{"formula": "Hg2Be3S5", "sg": "R3m", "xc": "DFT (r2SCAN)", "calculated E_gap [eV]": 1.2}
{"formula": "rhombohedral Al2NP", "sg": "R3m", "case": "-3.6% biaxial strain in the (0001) plane", "xc": "vdW-DF-C09", "cell volume per atom [Å³/atom]": 15}
{"formula": "Cd4GeS5", "sg": "I4/mmm", "xc": "PET-MAD-S 1.6 (machine-learned potential)", "remark": "without LO-TO splitting", "ω_max(Γ) [cm^-1]": 263}
{"formula": "hexagonal SrAuSb", "sg": "P-6m2", "xc": "AM05", "remark": "without LO-TO splitting", "ω_max(Γ) [cm^-1]": 160}
{"formula": "H2HgNCl", "sg": "Pmma", "case": "-0.5% uniaxial strain along [010]", "xc": "r²SCAN+rVV10", "calculated E_gap [eV]": 2.9}
{"formula": "In2GaPSb2", "sg": "P-4m2", "case": "on the lattice of In2GaAsSb2", "xc": "PET-OMat-S (machine-learned potential)", "remark": "without LO-TO splitting", "ω_max(Γ) [cm^-1]": 269}
{"formula": "ZrTi2CuGa2", "sg": "I4/mmm", "xc": "DFT (PBEsol)", "density of states within about 0.4 eV of the Fermi energy [states/eV per atom]": 0.784, "GH [GPa]": 58.75, "modulus of elasticity (Hill average) [GPa]": 152.8, "C11 [GPa]": 186.7, "C12 [GPa]": 85.03, "C13 [GPa]": 106.2}
{"formula": "rhombohedral CoIr3Sb4Se4", "sg": "R3", "xc": "SevenNet-0 (machine-learned potential)", "GH [GPa]": 35.31, "modulus of elasticity (Hill average) [GPa]": 95.99, "C11 [GPa]": 163.3, "C12 [GPa]": 94.23, "C13 [GPa]": 89.63, "C33 [GPa]": 151.6}
{"formula": "monoclinic Tl3SeCl", "sg": "C2/m", "case": "on the lattice of Tl3SCl", "xc": "DFT (r2SCAN)", "calculated minimum direct energy gap [eV]": 1.199}
{"formula": "hexagonal Li5Ag", "sg": "P-62m", "xc": "DFT (LDA)", "cell volume per atom [Å³/atom]": 16}
{"formula": "rhombohedral Ta2V2C3", "sg": "R3m", "xc": "optPBE-vdW", "cell volume per atom [Å³/atom]": 11}
{"formula": "BaSbO3", "sg": "P-1", "xc": "vdW-DF2", "remark": "doubtful", "me* [m₀]": 0.28}
{"formula": "rock-salt HfN", "sg": "Fm-3m", "xc": "LAK", "cell volume per atom [Å³/atom]": 12, "experimental value": "volume = 11.53 Å³/atom (diffraction)"}
{"formula": "rhombohedral MgHg4S3Te2", "sg": "R3m", "xc": "PET-MAD-S 1.6 (machine-learned potential)", "cell volume per atom [Å³/atom]": 29}
{"formula": "tetragonal TaO", "sg": "P4/nmm", "xc": "DFT (r2SCAN)", "cell volume per atom [Å³/atom]": 11, "experimental value": "TaO (Fm-3m): volume = 10.50 Å³/atom (diffraction)"}
{"formula": "Zr4Al", "sg": "I4/m", "xc": "DFT (PBEsol)", "density of states within about 0.4 eV of the Fermi energy [states/eV per atom]": 1.132}
{"formula": "tetragonal AuO", "sg": "P4_2/mmc", "xc": "BEEF-vdW", "remark": "without LO-TO splitting", "ω_max(Γ) [cm^-1]": 389}
{"formula": "Zr3ScCd4", "sg": "I4mm", "xc": "DFT (r2SCAN)", "softest optical mode frequency at q = 0 (negative if unstable) [cm^-1]": 80.32}
{"formula": "TaW2Nb", "sg": "Immm", "xc": "DFT (r2SCAN)", "cell volume per atom [Å³/atom]": 17}
{"formula": "trigonal Lu3C2", "sg": "P-3m1", "xc": "DFT (PBEsol)", "K0 [GPa]": 62}
{"formula": "cubic SrMg4Sc", "sg": "F-43m", "case": "+0.8% uniaxial strain along [110]", "xc": "PET-OMat-S (machine-learned potential)", "remark": "without LO-TO splitting", "ω_max(Γ) [cm^-1]": 305}
{"formula": "MgSe", "sg": "P42/mnm", "case": "at 3 GPa", "xc": "hybrid DFT (HSE06)", "calculated E_gap [eV]": 3.8, "experimental value": "MgSe (zincblende, F-43m) at ambient pressure: band gap = 4.0 eV"}
{"formula": "tetragonal PdAuZn", "sg": "I4mm", "case": "+2.25% biaxial strain in the (001) plane, other dimensions held", "xc": "hybrid DFT (HSE06)", "density of states within about 0.2 eV of the Fermi energy [states/eV per atom]": 0.290, "average vF [10⁵ m/s]": 9.809, "elastic strain energy [meV atom⁻¹]": 13.00, "direction-averaged in-plane stress σip (positive for tension) [GPa]": 5.662}
{"formula": "triclinic GaAsS3Se", "sg": "P1", "xc": "DFT (PBEsol)", "static dielectric constant ε0": 11}
{"formula": "monoclinic As3PTe6", "sg": "Pm", "xc": "r²SCAN+D3(BJ)", "cell volume per atom [Å³/atom]": 28}
{"formula": "triclinic Ta2AgF12", "sg": "P-1", "xc": "rVV10", "softest optical mode frequency at q = 0 (negative if unstable) [cm^-1]": 45.95}
{"formula": "monoclinic Ta3V", "sg": "P2/m", "xc": "DFT (r2SCAN)", "λ": 1.275, "mean free path le of conduction electrons at 300 K [nm]": 2.085}
{"formula": "defect chalcopyrite CdAl2Te4", "sg": "I-4", "xc": "GLLB-SC", "hole effective mass mh* harmonically averaged over directions [m₀]": 0.338}
{"formula": "trigonal InGa3PSb3", "sg": "P3m1", "case": "-1% uniaxial strain along [0001]", "xc": "GAM", "cell volume per atom [Å³/atom]": 30}
{"formula": "rhombohedral Al8Sb5As3", "sg": "R3", "xc": "MS1", "cell volume per atom [Å³/atom]": 25}
{"formula": "tetragonal SbOBr", "sg": "P4/nmm", "xc": "HSEsol", "cell volume per atom [Å³/atom]": 20}
{"formula": "rhombohedral In6WO12", "sg": "R-3", "xc": "DFT (PBEsol)", "remark": "without LO-TO splitting", "ω_max(Γ) [cm^-1]": 800}